Compound  Space group  System  Theory  Result  observed
LiCuAg3Zn4  Imm2  +1.5% biaxial strain in the (010) plane, other dimensions held  PET-OMat-S (machine-learned potential)  energy relative to the unstrained structure 3.606 meV/atom; average of the two in-plane principal stresses (tension taken as positive) 2.412 GPa  -
D022 Pt3V  -  (001) biaxial strain, ε = +1.2%  DFT-PBEsol  net magnetization 0.09 μ_B/atom  unstrained Pt3V (I4/mmm): saturation moment per atom = 0.025 μB (4.2 K, high-field magnetization to 150 kOe)